formula; space group; case; functional; cell volume per atom [Å³ per atom]; lab value
zinc vanadium nitride ZnVN2; #166; -; r²SCAN; 9.2; -
Fe-Ni compound Fe4Ni5; #139; -; r²SCAN; 11.2; -
In-Au-Bi compound InAu2Bi; #6; at p = 8 GPa; HSE12s+SOC; 21.0; -
anatase-type tin dioxide; #141; -; PBEsol; 13.8; SnO2 (P42/mnm): volume 11.92 Å³/atom (diffraction)
Be2Hg4TeSe5; #8; -; PBEsol; 24.9; -
Cs3La3Te2S4; #1; -; PBEsol; 35.3; -
strontium bismuth oxide SrBi2O4; #166; -; rVV10; 19.8; -
Ga5PAs3Sb; #160; ε_[11-20] = +0.75%, uniaxial; r²SCAN; 23.5; -
Mo2PtNi; Cmmm; -; PBEsol; 13.9; -
platinum gallium phosphide Pt5GaP; #123; ε_[110] = -4.5%, uniaxial; r²SCAN+SOC; 14.8; -
Nb4GaC2P; #187; -; r²SCAN; 14.1; -
AsNO; Cc; -; PBE0; 15.1; -